When titanium iridium oxide (TiIrO4) [Pc] is calculated with r²SCAN, the E_form is -2.08 eV per atom.
When magnesium cobalt oxide (MgCoO2) [P3m1] is calculated with r2SCAN+U, the computed minimum direct band gap is 2.37 eV.
We ran r²SCAN on ScTiFeCo3GaAl(01-15) [R3m] and found that its surface formation energy is 2.17 J m-2.
When BiInWSe5 [Pca21] is calculated with r2SCAN+rVV10, the E_form is -0.31 eV per atom.
We ran r2SCAN+rVV10 on 2H-NbSe2 (remark: the magnetic order is undecided) and found that its magnetization M is 0.29 Bohr magnetons per atom.
When MnScTiO5 [P21/c] is calculated with r2SCAN+U, the magnetization M is 0.00 Bohr magnetons per atom.
When lithium gallium iodide (LiGaI4) [P21/c] is calculated with r²SCAN, the high-frequency dielectric constant ε∞ (r2SCAN) is 4.03.
When Sr4Ca4Ti3Ge5O24 [I41/a] is calculated with r²SCAN, the E_form is -2.85 eV per atom.
We ran the RPA on the spins' coupling (on r2SCAN+U's orbitals) on barium cobalt fluoride (BaCoF4) [Cmc21] and found that its E_AFM − EFM (RPA) is -16 meV per magnetic atom.
When Pd7Pt6Cu19 [P4/mmm] is calculated with r²SCAN, the E_form is -0.14 eV per atom.
When the (110) surface of CsNbN2 [Fd-3m] is calculated with r²SCAN, the surface formation energy is 1.30 J m-2.
We ran r²SCAN on CaLaO2 [R-3m] and found that its calculated density is 5.68 g cm⁻³, its energy relative to the most stable decomposition products is 87 meV/atom, its energy of cohesion is 5.98 eV per atom and its DOS at the Fermi level is 0.34 per eV per atom.
When rubidium chromium selenide (Rb3Cr2Se4) [C2/c] is calculated with r2SCAN+rVV10, the shear modulus of elasticity is 10 GPa and the Young modulus is 27 GPa.
When barium yttrium indium silicide (BaY3InSi2) [Pmc21] is calculated with r²SCAN, the computed energy gap is 0.00 eV.
When the (101) facet of CoO(OH) [Pnma] (treated as non-magnetic) is calculated with r2SCAN+rVV10, the surface formation energy is 1.22 J m-2.
When yttrium germanide (Y7Ge) [P21/c] is calculated with r²SCAN (remark: the magnetic order is undecided), the largest atom-resolved magnetic moment is 0.42 μ_B, the magnetization is 0.18 T, the magnitude of the spin polarization at the Fermi level is 1 % and the FM stabilisation energy against the most favourable competing order is 1 meV per magnetic atom.
We ran r2SCAN+rVV10 on Cr3TeSe2 [Cmcm] and found that its E_form is -0.56 eV per atom.
When manganese palladium fluoride (MnPdF6) [R-3] is calculated with r2SCAN+U, the calculated density is 4.62 g cm⁻³ and the energy relative to the most stable decomposition products is -2 meV/atom.
When palladium indium arsenide (Pd3InAs3) [P1] is calculated with r2SCAN+rVV10, the atomic volume is 18.1 Å3/atom.
When CuSc2TaN4 [P63/mmc] is calculated with r²SCAN, the E_form is -1.22 eV per atom.
As measured, Sr2Si (Pnma) has a formation enthalpy of -119.1 kJ/mol, or -0.4115 eV/atom (powder, 298 K, Knudsen effusion mass spectrometry and weight loss). We ran r²SCAN on cubic Sr2Si [Fm-3m] and found that its E_form is -0.46 eV per atom.
Measurements on ZnAl2Se4 (I-4) find a density of 4.37 g/cm³ (direct experimental density, not x-ray). When zinc aluminum selenide (ZnAl2Se4) [Imma] is calculated with r²SCAN, the calculated density is 5.00 g cm⁻³, the energy relative to the most stable decomposition products is 208 meV/atom and the energy of cohesion is 3.46 eV per atom.
When iron cobalt antimonide (Fe7Co8Sb) [Pm-3m] (pair: Fe Sb) is calculated with a learned potential, the lowest two-atom swap energy from a machine-learned potential (MLIP-relaxed cells, no DFT relaxation) is -0.13 eV and the MLIP energy of the most stable alternative ordering relative to the crystal (smallest cells, or any cell if clearly below the crystal, relaxed with the MLIP but not DFT) is -5 meV/atom.
When silver gold selenide (AgAu5Se3) [C2/m] is calculated with r2SCAN+rVV10, the calculated density is 11.11 g cm⁻³, the energy relative to the most stable decomposition products is 33 meV/atom, the energy of cohesion is 3.42 eV per atom and the DOS at the Fermi level is 0.12 per eV per atom.
Experimentally, HfN (Fm-3m) has a volume of 11.53 Å³/atom (diffraction). When HfN [P63/mmc] is calculated with r²SCAN, the atomic volume is 11.6 Å3/atom.
We ran r2SCAN+rVV10 on the (001) facet of iron telluride (FeTe2) [C2/m] and found that its work function φ is 4.76 eV.
We ran r²SCAN on the (213) facet of thallium aluminum telluride (TlAlTe2) [I-42d] and found that its surface formation energy is 0.29 J m-2.
We ran r2SCAN+rVV10 on AuAl2TiS5 [P3m1] and found that its atomic volume is 19.2 Å3/atom.
We ran r²SCAN on intermetallic PdPt9 [P4/m] (remark: the magnetic order is undecided) and found that its largest atom-resolved magnetic moment is 0.27 μ_B, its magnetization is 0.19 T, its magnitude of the spin polarization at the Fermi level is 16 % and its FM stabilisation energy against the most favourable competing order is 1 meV per magnetic atom.
When intermetallic BaWCu2 [Pmma] is calculated with r²SCAN, the atomic volume is 22.5 Å3/atom.
We ran r²SCAN on thorium gold phosphide (ThAu2P2) [C2/m] and found that its E_form is -0.75 eV per atom.
When barium zirconium phosphide (BaZrP2) [P4/nmm] is calculated with r²SCAN, the atomic volume is 28.8 Å3/atom.